First-principles data

In the lab, Pt3Mn (Pm-3m) shows a saturation moment per atom of 1.01 μB. Calculations on L12 Pt₃Mn in Pm-3m, #221 with r2SCAN yield a magnetic moment of 1.14 Bohr magnetons per atom.

Calculations on Hf3TaC2N2 in R-3m with r2SCAN yield a bulk modulus B of 282 GPa.

With r²SCAN+rVV10, we obtain for TcGa2Sn in P21/c an atomic volume of 19.5 Å^3/atom.

Calculations on In₄SeS₃ in Cc, #9 with r²SCAN+rVV10 yield a pressure dependence of the mean index of refraction d⟨n⟩/dP of 191.93 10⁻³ per GPa, a largest stress-optical coefficient of 133.43 per TPa, a largest longitudinal-mode acousto-optic figure of merit of 1083.3 10⁻¹⁵ s³/kg and a maximum Brillouin figure of merit n⁷p²/(ρv) of 6811 10⁻⁹ m² s/kg.